First-principles data

We ran r²SCAN+rVV10 on HgGe₄I₈ (space group C2/m, #12) and found that its energy of formation is -0.21 eV per atom.

When SnCa₃F₂ (space group Cmcm, #63) is calculated with r2SCAN, the electron mass (along c) is 0.25 m_e, the electron mass (along a) is 1.7 m_e and the electron mass (along b) is 7.2 m_e.

We ran r2SCAN on Ag₇Se₂S₂ (space group Cm, #8) and found that its plasma frequency is 1.80 eV, its rms Fermi velocity is 2.60 ×10⁵ m/s, its resistivity times mean free path is 43.0 ×10⁻¹⁶ Ω m², its lowest plasma frequency is 1.11 eV, its highest plasma frequency is 2.65 eV and its resistivity times mean free path along best axis is 22.4 ×10⁻¹⁶ Ω m².

We ran r2SCAN on DyH₂ (space group Fm-3m, #225) and found that its elastic constant (C11) is 142 GPa, its elastic constant (C12) is 62.5 GPa and its elastic constant (C44) is 77.0 GPa.

We ran r2SCAN on Fe₃P (space group I-4, #82) and found that its mean Bader basin volume (Fe) is 10.5 Å³ and its mean Bader basin volume (P) is 13.8 Å³.

When SrLaGa4 (space group P6/mmm) is calculated with r2SCAN, the resistivity times mean free path along worst axis is 115 ×10⁻¹⁶ Ω m².

When Zr3O3N2 (space group Cm) is calculated with r2SCAN, the mean electron mass is 0.97 electron masses.

We ran r2SCAN on BiGa2RuO8 (space group Cmmm) and found that its electron density of states mass is 9.9 m_e, its effective density of conduction states at 300 K is 7.9e+20 per cm³, its distance to the next conduction band of its spin is 0.37 eV, its hole mass is 2.7 m_e, its hole density of states mass is 6.8 m_e and its effective density of valence states at 300 K is 4.5e+20 per cm³.

We ran r2SCAN on Dy5(BO3)2F9 (space group C2/c) and found that its elastic constant (C44) is 75.9 GPa, its elastic constant (C55) is 56.5 GPa, its elastic constant (C66) is 64.5 GPa, its elastic constant (C15) is 17.7 GPa, its elastic constant (C25) is -8.9 GPa and its elastic constant (C35) is -2.7 GPa.

We ran r2SCAN on Sc₆As₃P₂Se (space group C2/m, #12) and found that its mean Bader charge (Sc) is 1.69 e, its mean Bader charge (As) is -1.70 e, its mean Bader charge (P) is -1.81 e and its mean Bader charge (Se) is -1.40 e.

We ran r2SCAN on the 119Sn Mössbauer resonance in Sn₆Au₂Pt (space group P-31m, #162) and found that its isomer shift against CaSnO3 or SnO2 (Sn) is 2.30 mm/s, its quadrupole splitting (Sn) is 0.92 mm/s, its field gradient Vzz (Sn) is -10.8 ×10²¹ V/m² and its field gradient's asymmetry (Sn) is 0.46.

When CrRuRh2 (space group Pmm2) is calculated with r2SCAN, the elastic constant (C44) is 102 GPa, the elastic constant (C55) is 144 GPa and the elastic constant (C66) is 123 GPa.

We ran r2SCAN on RuFe₄Ta₅ (space group P4/mmm, #123) and found that its states at the Fermi level per eV per atom of its element (Ta 5d) is 0.59, its states at the Fermi level per eV per atom of its element (Fe 3d) is 0.44 and its states at the Fermi level per eV per atom of its element (Ru 4d) is 0.28.

We ran r²SCAN+U on CrLaSrO₄ (space group I4mm, #107) and found that its field gradient Vzz (Sr) is -4.35 ×10²¹ V/m², its field gradient's asymmetry (Sr) is 0.00, its quadrupole coupling size (Sr) is 32.0 MHz, its highest NQR line (Sr) is 5.34 MHz, its field gradient Vzz (La) is -13.2 ×10²¹ V/m² and its field gradient's asymmetry (La) is 0.00.

We ran r2SCAN on PbLu2S4 (space group Pnma) and found that its r2SCAN gap without the coupling is 2.39 eV.

We ran r2SCAN on HfTe (space group Pnma, #62) and found that its shear modulus is 53.8 GPa, its Young's modulus is 136 GPa, its Poisson ratio is 0.27, its density is 10.6 g/cm³, its hydrostatic bulk modulus is 97.2 GPa and its universal anisotropy index is 0.79.

When MnHg₄Te₅ (space group I-4, #82) is calculated with r²SCAN+rVV10, the volume is 33.9 Å³ per atom.

When SnPbKBr₆ (space group P-31c, #163) is calculated with r²SCAN+rVV10, the mean Bader charge (K) is 0.85 e, the mean Bader charge (Pb) is 1.21 e, the mean Bader charge (Sn) is 1.46 e and the mean Bader charge (Br) is -0.59 e.

When Y2Au2Pb (space group P42/mnm) is calculated with r2SCAN, the mean Bader basin volume (Y) is 15.8 Å³, the mean Bader basin volume (Au) is 28.2 Å³ and the mean Bader basin volume (Pb) is 31.6 Å³.

We ran r2SCAN on SnCuHo₃S₇ (space group P6₃, #173) and found that its electrons per atom (filled shells, Ho 5d) is 1.8, its electrons per atom (filled shells, Cu 3d) is 9.7, its band centre from the valence band top (filled shells, Cu 3d) is -1.74 eV, its electrons per atom (filled shells, Sn 5s) is 1.2, its band centre from the valence band top (filled shells, Sn 5s) is -8.72 eV and its electrons per atom (filled shells, Sn 5p) is 1.9.

We ran r²SCAN+rVV10 on C₆H₄CrErNO₆ (space group P2₁2₁2₁, #19) and found that its volume is 11.2 Å³ per atom. Experimentally, it has a volume of 11.57 Å³/atom (298 K, diffraction).

We ran r2SCAN on TbPd2Si (space group Pnma) and found that its states at the Fermi level per eV per atom of its element (Tb 5d) is 0.48, its states at the Fermi level per eV per atom of its element (Pd 4d) is 0.16 and its states at the Fermi level per eV per atom of its element (Si 3p) is 0.35.

When Ga₂Zn₃Sc₂ (space group C2/m, #12) is calculated with r2SCAN, the plasma frequency is 4.29 eV, the rms Fermi velocity is 5.50 ×10⁵ m/s, the resistivity times mean free path is 15.3 ×10⁻¹⁶ Ω m², the lowest plasma frequency is 3.68 eV, the highest plasma frequency is 4.57 eV and the resistivity times mean free path along best axis is 13.7 ×10⁻¹⁶ Ω m².

When ScYAs (space group I4/mmm, #139) is calculated with r2SCAN, the electrons per atom (filled shells, Y 4d) is 2.1, the band centre from the Fermi level (filled shells, Y 4d) is -2.23 eV, the electrons per atom (filled shells, Sc 3d) is 2.0, the band centre from the Fermi level (filled shells, Sc 3d) is -1.52 eV, the electrons per atom (filled shells, As 4s) is 1.5 and the band centre from the Fermi level (filled shells, As 4s) is -11.55 eV.